Calculated properties

[DFT (r2SCAN)] ordered In0.5Al0.5N (R3m), -0.8% isotropic strain within the (0001) plane: average electron effective mass = 0.17 m0
[DFT-PBE] C1 Si1 (P3m1), P = 2.5 GPa: average electron effective mass = 0.35 m0; vs measured: C1 Si1 (alpha, wurtzite, P63mc) at ambient pressure: electron mass 0.6 m_e (300 K)
[DFT-PBEsol] NaN3 (R-3m), at 2.5 GPa: average electron effective mass = 1.42 m0
[rSCAN] rock salt CaSe: average electron effective mass = 0.40 m0
[DFT-PBEsol] c-BN, +2% isotropic strain within the (110) plane: average electron effective mass = 0.38 m0
[DFT (LDA)] LiBaAs (P-6m2): average electron effective mass = 0.12 m0
[DFT-PBEsol] wurtzite ZnO (P63mc), +3.6% biaxial strain in the (0001) plane: average electron effective mass = 0.13 m0; vs measured: unstrained ZnO (P63mc): electron mass 0.3 m_e
[mBJ] zinc blende BeTe, -1% [111] uniaxial strain: average electron effective mass = 0.40 m0
[DFT-PBEsol] C1 Ge1 (R-3m), uniaxially strained by +3% along [1-100], zero transverse strain: average electron effective mass = 0.28 m0
[LAK] Mg2 O4 Si1 (Fd-3m), +1.6% [001] uniaxial strain: average electron effective mass = 0.40 m0
[rSCAN] cubic ZnSe, +2% [001] uniaxial strain: average electron effective mass = 0.12 m0; vs measured: unstrained ZnSe (zincblende, F-43m): electron mass 0.14 m_e (300 K)
[DFT-PBEsol] BaBr2 (Pnma), on the lattice of BaCl2: average electron effective mass = 0.55 m0